ZnInGa (P4/nmm); PBEsol; bulk modulus: 53 GPa
Fr3OI (P63/mmc); r2SCAN; lattice constant a: 8.315 Å; lattice constant c: 7.304 Å; density: 6.166 g/cm³; mean distance to the nearest neighbour: 3.149 Å; mean distance from I to its 12 nearest neighbours: 4.308 Å
Li2AcGaSe3S (Cm); HSE06; formation energy: -1.52 eV per atom
Nb4W2Mo3 (P-3m1); HSE06; density of states within about 0.2 eV of the Fermi level: 0.456 states/eV per atom
Co2FeAl (Fm-3m); LDA; magnetic moment: 1.18 μB per atom; vs measured: saturation moment per atom = 1.317 μB
Cu2In2SSe3 (C2); MS1; volume: 23.8 Å³ per atom
Ca2Mn3AgGe4 (C222); PBEsol (remark: doubtful); density of states within about 0.4 eV of the Fermi level: 0.544 states/eV per atom; spin polarisation near the Fermi level: 3.16 %; largest spin moment on one atom: 3.055 μB; energy of mixing from CaAg2Ge2 and CaMn2Ge2 in the I4/mmm structure: 27.12 meV/atom
NaCd2GaSe3S (Cm); r2SCAN; formation energy: -0.90 eV per atom